DFT results

Crystal & Symmetry & System & Theory & Remark & Result & lab value \\
\hline
AuInH4 & Cmmm & at 4.5 GPa & optB88-vdW & doubtful: the k-mesh, or the interpolation on it, may be too coarse & electronic DOS in a window of about ±0.2 eV centered on the Fermi energy 0.121 states/eV per atom & - \\
VMoN2 & P-6m2 & - & PBE & - & electronic DOS in a window of about ±0.2 eV centered on the Fermi energy 0.468 states/eV per atom; mean magnitude of the group velocity on the Fermi surface 4.254 10⁵ m/s & - \\
GeSc2Te4 & R-3m & - & PBEsol & doubtful & electronic DOS in a window of about ±0.2 eV centered on the Fermi energy 0.945 states/eV per atom & - \\
L12-ordered PdFe3 & - & - & WC & - & electronic DOS in a window of about ±0.2 eV centered on the Fermi energy 1.114 states/eV per atom; mean magnitude of the group velocity on the Fermi surface 3.155 10⁵ m/s; spin polarization near EF -63.76 %; largest local magnetic moment (spin contribution) 2.680 Bohr magnetons & - \\
MoAs2 & C2/m & C2/m before relaxation & WC & - & electronic DOS in a window of about ±0.2 eV centered on the Fermi energy 0.347 states/eV per atom & - \\
L10 NiFe & P4/mmm & - & PW91 & - & electronic DOS in a window of about ±0.2 eV centered on the Fermi energy 0.633 states/eV per atom; mean magnitude of the group velocity on the Fermi surface 4.525 10⁵ m/s; spin polarization near EF -43.40 %; largest local magnetic moment (spin contribution) 2.669 Bohr magnetons & NiFe (alloy, Fm-3m): ordered moment 2.6 μB (for Fe, neutron diffuse scattering) \\
Sn4ZnSe5 & I4/mmm & at a pressure of 3 GPa & PBEsol & - & electronic DOS in a window of about ±0.2 eV centered on the Fermi energy 0.118 states/eV per atom & - \\
CsCl-type CoAl & - & - & r2SCAN & - & electronic DOS in a window of about ±0.2 eV centered on the Fermi energy 0.362 states/eV per atom; mean magnitude of the group velocity on the Fermi surface 3.235 10⁵ m/s; VRH shear modulus G 132.6 GPa; Hill Young's modulus EH 326.2 GPa; c11 330.3 GPa; c12 137.3 GPa & Young's modulus 294 GPa (B2) \\
TaSiCSn & Pmm2 & at a pressure of 10 GPa & PBE & - & electronic DOS in a window of about ±0.2 eV centered on the Fermi energy 0.512 states/eV per atom; mean magnitude of the group velocity on the Fermi surface 4.100 10⁵ m/s & - \\
Cd2SnS2Se & Imm2 & on the lattice of Zn2SnS2Se & LDA & - & electronic DOS in a window of about ±0.2 eV centered on the Fermi energy 0.176 states/eV per atom & - \\
CdSiAs2 & R3m & +1.2% biaxial strain in the (0001) plane & PBEsol & - & electronic DOS in a window of about ±0.2 eV centered on the Fermi energy 0.279 states/eV per atom; strain energy 2.240 meV per atom; average in-plane stress (tensile positive) 1.258 GPa & - \\
PbHgSe2 & R-3m & - & revTPSS & doubtful & electronic DOS in a window of about ±0.2 eV centered on the Fermi energy 0.127 states/eV per atom & - \\